DFT results

We ran HSE06 on monoclinic LaSbS2Br2 [P21/c] and found that its E_form is -1.47 eV per atom.
We ran r²SCAN on fluorite-type SrCl2 (geometry optimized at the r²SCAN+rVV10 level) and found that its ion-clamped dielectric constant is 2.79. Experimentally, it has an electronic permittivity of 2.72 (fluorite).
We ran rev-vdW-DF2 on α-Ti3SiC2 and found that its second-order elastic constant C33 is 358 GPa, its second-order elastic constant C44 is 156 GPa and its second-order elastic constant C66 is 140 GPa.
When Heusler Pd2ZrAl is calculated with r2SCAN-L, the cell length a is 6.445 Å. Measurements on it find a = 6.394 Å (polycrystal, powder X-ray diffraction).
When chalcopyrite ZnSnP2 is calculated with HSE06, corrected for spin-orbit coupling, the E_form is -0.26 eV per atom. Experimentally, it has a formation enthalpy of -86.6 kJ/mol.
When AlVTe2O8 [P21/c] (on the r2SCAN+rVV10 structure) is calculated with an optimally tuned hybrid with spin-orbit coupling, the theoretical smallest direct gap is 4.71 eV. In experiments on AlVTe2O8 (P21/c), the band gap is 2.9 eV (UV-vis diffuse reflectance).
When InBr [Cmcm] is calculated with r²SCAN, the ion-clamped dielectric constant is 6.84. Experimentally, it has an electronic permittivity of 6.5.
When tetragonal La5Si3 [I4/mcm] is calculated with RPBE, the net magnetic moment μ is 0.07 Bohr magnetons per atom.
We ran r2SCAN+rVV10 with independent particles and HSE06's gap on weissbergite (TlSbS2) [P-1] (geometry optimized at the r²SCAN+rVV10 level) (remark: at long wavelengths) and found that its index of refraction (n) is 3.06 and its birefringence is 0.488.
We ran revTPSS on L12 ErPt3 and found that its E_form is -1.04 eV per atom. In the lab, it shows a formation enthalpy of -370 kJ/mol (give or take 0.019, by direct synthesis calorimetry).
We ran BLYP on β-FeB and found that its m_spin(Fe) is 1.25 Bohr magnetons. Measurements on it find an ordered moment of 1.1 μB (for Fe, 4 K, magnetisation).
We ran revPBE on Ta2AlC MAX phase [P63/mmc] and found that its cell length a is 3.103 Å and its lattice constant c is 14.019 Å. When it is measured, a = 3.08 Å (powder, X-ray diffraction).
When half-Heusler MnIrSn is calculated with r2SCANh, the cell length a is 6.147 Å. Experiment gives it a = 6.182 Å (diffraction).
When tetragonal Fe2As [P4/nmm] is calculated with BLYP, the cell length a is 3.913 Å and the lattice constant c is 5.685 Å. Experimentally, it has a = 3.634, c = 5.985 Å (Cu2Sb type).
We ran optB86b-vdW on triclinic CuWO4 (remark: in its own antiferromagnetic order) and found that its net magnetic moment μ is 0.00 Bohr magnetons per atom.
We ran r2SCAN+U on Sr2CuO2Cl2 [I4/mmm] (remark: in its own antiferromagnetic order) and found that its net magnetic moment μ is 0.00 Bohr magnetons per atom.
We ran HSE06 on cubic LuIr2 [Fd-3m] and found that its cell length a is 7.465 Å. In experiments on it, a = 7.453 Å (diffraction).
We ran revTPSS on Mo2C [Pbcn] and found that its E_form is -0.18 eV per atom. In the lab, it shows a formation enthalpy of -52.3 kJ/mol (orthorhombic, 298 K).
We ran revPBE on orthorhombic BaCoF4 [Cmc21] and found that its cell length a is 4.263 Å, its b-axis lattice constant is 15.260 Å and its lattice constant c is 6.011 Å. Measurements on it find a = 4.217, b = 14.657, c = 5.866 Å (296 K, diffraction, on the paper's own axes).
When cubic perovskite CsCaCl3 is calculated with PBE0, the cell length a is 5.439 Å. Experiment gives it a = 5.399 Å (cubic perovskite, 260 K, neutron powder diffraction).
When xenotime TbPO4 is calculated with r2SCANh, the ion-clamped dielectric constant is 3.05.
When rhombohedral Cs4PbBr6 is calculated with r2SCAN+rVV10, the cell length a is 13.597 Å and the lattice constant c is 17.244 Å. When it is measured, a = 13.722, c = 17.299 Å (293 K, diffraction).
When monoclinic AsSeI [P21/c] is calculated with r2SCAN-L, the cell volume per atom is 32.8 Å³/atom. Experiment gives it a volume of 30.09 Å³/atom (diffraction).
We ran r2SCAN+rVV10 on MnP-type RhGe and found that its cell volume per atom is 14.9 Å³/atom. In experiments on RhGe (Pnma), the volume is 15.01 Å³/atom (diffraction).
When triclinic AgBiP2S6 [P-1] is calculated with RPBE (remark: it relaxed far from the starting structure), the cell length a is 6.810 Å, the b-axis lattice constant is 9.430 Å, the lattice constant c is 10.648 Å, the α is 107.48 °, the crystallographic angle β is 84.75 ° and the γ is 98.14 °. In experiments on it, a = 6.383, b = 7.144, c = 9.537 Å (single crystal, 298 K, single-crystal X-ray diffraction, on the paper's own axes).
We ran rVV10 on A15 V3Ge [Pm-3n] and found that its m_spin(V) is 0.00 Bohr magnetons.
We ran SCAN on Cu [Fm-3m] and found that its cell length a is 3.564 Å. In the lab, it shows a = 3.615 Å (face-centered cubic, 300 K).
We ran RPA on orthorhombic Ni3B [Pnma] (structure relaxed at the r²SCAN level) and found that its cohesive energy (Ec) is 4.76 eV per atom.
We ran r2SCAN+rVV10 on orthorhombic La4FeSb2S10 [Pbcm] (remark: in its own antiferromagnetic order) and found that its net magnetic moment μ is 0.00 Bohr magnetons per atom.
We ran PBE+D3 on monoclinic LiV3O8 [P21/m] and found that its theoretical energy gap is 1.60 eV.
We ran rev-vdW-DF2 on orthorhombic Ba3Ho2P4S16 [Pbcn] and found that its E_form is -1.25 eV per atom.
We ran PBE0 on t-Na3PS4 and found that its cell volume per atom is 21.6 Å³/atom. In the lab, it shows a volume of 21.44 Å³/atom (300 K, diffraction).